Computed values

SevenNet-l3i5 (machine-learned potential) predicts that Cd replacing In (Cd_In) (site 1 of 3) in Au₂In₃Sb (R3m, #160) (1 out of 12) has a ΔE_sub of -0.04 eV.
DFT-PBE gives a (111) slab of Au (7.1 Å slab) (remark: doubtful: it includes the strain energy of another functional's geometry) an E_surf of 1.01 J m⁻². Measurements on Au (Fm-3m) find a mean surface energy of 1.4 J/m² (solid-vapor).
DFT-PBE predicts that a (010) slab of γ-AlH₃ (7.4 Å slab) has a valence band maximum below the vacuum level of 6.97 eV.
GFN1-xTB (tight binding) gives neutral H in an interstitial position (Hᵢ) in β-Si₃N₄ (cell size N_atoms = 28) a calculated largest Eg near the Fermi energy of 4.246 eV and a calculated highest occupied to lowest unoccupied eigenvalue gap of 0.000 eV. As measured, undoped Si3N4 (Fd-3m) has a band gap of 5.05 eV.